DFT results

crystal & symmetry & system & method & remark & result & expt. \\
\hline
LaYO3 & R32 & (10-10) surface, 5.2 Å film & PBEsol & - & E$_{vac}$ − E$_{CBM}$ 1.79 eV & - \\
RuNi & R-3m & Pt substituting for Ni, under -0.8% of biaxial strain in the (0001) plane ({111} on the underlying cubic axes), 12.5% Pt & LDA & - & cell parameter a 2.549 Å; unit-cell edge length c 12.63 Å; mean distance between the dopant and its 12 nearest neighbours 2.586 Å; volumetric strain based on volume per atom 1.803 % & - \\
CdCl2-type nickel iodide & R$\bar{3}$m, rhombohedral & two-dimensional crystal, 3 layers & LDA (VWN) & not the ground state & magnetic moment per atom 0.63 μB per atom & - \\
potassium lutetium tetrafluoride (11$\bar{2}$0) & R$\bar{3}$m & 5.8 Å film & optB88-vdW & - & E$_{vac}$ − E$_{CBM}$ 2.31 eV & - \\
B$_{4}$AlNSb$_{4}$ & Cm, monoclinic & neutral antisite Al on the B sublattice (AlB) (site 3 of 4), 30-atom cell, from the pure elements & revTPSS & doubtful: it includes the strain energy of another functional's geometry & formation energy E$_{f}$ 1.11 eV & - \\
HfZrO4 & Pmmn & (100) surface, 8.9 Å film & PBEsol & - & mean NN distance 2.050 Å; vertical distance between the film's topmost and bottommost nuclei 7.319 Å; minimum nearest-neighbour distance 1.998 Å & - \\
calcite-type indium borate & - & - & PBEsol & - & E$_{f}$ -2.11 eV atom⁻¹ & - \\
η2-AlCu & C2/m, monoclinic & - & LDA & - & mean density of states in a window of roughly ±0.4 eV centred on E$_{F}$ 0.191 states/eV per atom & - \\
zinc blende magnesium selenide & F$\bar{4}$3m, cubic & (110) facet, 8.4 Å film & PET-OMAD-S (machine-learned potential) & - & surface energy 0.47 J/m^2 & - \\
Au$_{2}$Cu & P$\bar{3}$m1, trigonal & (0001) facet, 20.1 Å film & EAM (force field) & - & surface energy 1.19 J/m^2 & - \\
orthorhombic palladium monosilicide & - & (100) facet, 11.1 Å film & PBEsol & - & surface energy 1.81 J/m^2 & - \\
Hf$_{2}$Au & I4/mmm, tetragonal & neutral Au monovacancy (VAu), under -0.75% of biaxial strain in the (001) plane, 27-atom cell & PBEsol & - & average outward displacement of the defect's nearest neighbors -0.014 Å; maximum displacement of a host atom from its unrelaxed position 0.046 Å & - \\
Ag (silver) & - & (001) surface slab, about 10 Å thick, with Au for the outermost Ag & PBE & - & mean NN distance 2.917 Å; z$_{max}$ − z$_{min}$ of the atomic positions 8.260 Å; separation between a replacement atom and the closest atom in the rest of the thin film 2.913 Å & - \\
InGaAlAs$_{3}$ & P3m1, trigonal & (11$\bar{2}$0) facet, 8.2 Å film & MS2 & - & E$_{vac}$ − E$_{CBM}$ 4.04 eV & - \\
In$_{2}$GaAl$_{2}$P$_{5}$ & Cm, monoclinic & (010) facet, 4.0 Å film & HSE06@PBE & - & computed band-gap energy 2.71 eV & - \\
Y$_{2}$LuScO$_{6}$ & R3, rhombohedral & - & PBEsol & - & computed band-gap energy 4.39 eV & - \\
Li$_{2}$IrIn & F$\bar{4}$3m, cubic & neutral In monovacancy (VIn), 32-atom cell & PBEsol & - & average outward displacement of the defect's nearest neighbors -0.350 Å; maximum displacement of a host atom from its unrelaxed position 0.802 Å & - \\
TaTiB4 & P6/mmm & - & PBEsol & - & mean density of states in a window of roughly ±0.4 eV centred on E$_{F}$ 0.243 states/eV per atom & - \\
Y2ScGaN4 & R3m & (11-20) surface, 6.6 Å film & r2SCAN & - & computed E$_{g}$^dir 1.584 eV & - \\
AlN (aluminum nitride) & - & - & MACE-MPA-0 (machine-learned potential) & - & volume per atom 10.7 A^3/atom & volume = 10.43 Å³/atom (diffraction) \\
LaAlO3 & Imma & Sn substituting for Al, 1 in 8 & PBEsol & - & ΔE$_{sub}$ 7.16 eV & - \\
VWSi4 & Cmmm & (010) surface, 15.6 Å film & PBE+rVV10L & - & vacuum work function 4.39 eV & - \\
Ni$_{2}$Cu$_{3}$ & - & (001) surface slab, about 13 Å thick ({110} on the underlying cubic axes) & PBE & - & mean density of states in a window of roughly ±0.2 eV centred on E$_{F}$ 1.061 states/eV per atom; DOS spin polarization near E$_{F}$ -20.36 %; maximum local spin moment 0.414 μ_B & - \\
RuNiSi$_{2}$ & P2$_{1}$, monoclinic & (001) facet, 4.6 Å film & PBEsol & - & mean NN distance 2.352 Å; vertical distance between the film's topmost and bottommost nuclei 2.951 Å; minimum nearest-neighbour distance 2.313 Å & - \\
rock-salt RbF & Fm-3m & (001) surface, 8.6 Å film & r2SCAN & - & E$_{vac}$ − E$_{CBM}$ 0.40 eV & - \\
TaNb$_{3}$As$_{2}$P$_{2}$ & Pmm2, orthorhombic & - & r2SCAN & - & E$_{f}$ -0.91 eV atom⁻¹ & - \\
Cd2ZnSSe2 & Cm & (010) surface, 6.3 Å film & PET-OMAD-S (machine-learned potential) & - & surface energy 0.40 J/m^2 & - \\
N-phase sodium niobate & - & Cd dopant on a Na site (CdNa), 1 in 8 & LDA & doubtful & ΔE$_{sub}$ 2.56 eV & - \\
Pd$_{2}$Si (palladium silicide) & P31m, trigonal & - & RPBE & - & mean density of states in a window of roughly ±0.4 eV centred on E$_{F}$ 0.209 states/eV per atom & - \\
CeAgZnAs$_{2}$ & P3m1, trigonal & - & r2SCAN & - & maximum local spin moment 0.956 μ_B & - \\
GeSiCSn & R3m & (11-20) surface, 3.7 Å film & PBEsol & - & surface energy 0.93 J/m^2 & - \\
InY$_{2}$AlN$_{4}$ & P3m1, trigonal & - & PET-OMat-S (machine-learned potential) & - & E$_{f}$ -1.00 eV atom⁻¹ & - \\